Al2BN3 in P3m1, at 8 GPa by DFT (PBEsol) -> V/N 9 Å³ per atom
orthorhombic In₅CuS₄Se₄ in Cmm2, #35, -1.5% uniaxial strain along [010] by PET-OMat-S+D3(BJ) (machine-learned potential) -> V/N 26 Å³ per atom
rock-salt LaAs in Fm3̄m, #225, -3% biaxial strain in the (001) plane by MACE-MPA-0 (machine-learned potential) -> V/N 28 Å³ per atom; vs measured: unstrained LaAs (Fm-3m): volume 28.72 Å³/atom (diffraction)
orthorhombic Zr₂TiO₆ in Immm, #71, at 7.5 GPa by PET-OMat-S+D3(BJ) (machine-learned potential) -> V/N 10 Å³ per atom